DFT results

Calculations on LiCaSi2 [Pnma, no. 62] with DFT-r2SCAN yield a cell volume per atom of 20.1 A^3/atom. Measurements on it find a volume of 20.26 Å³/atom (diffraction).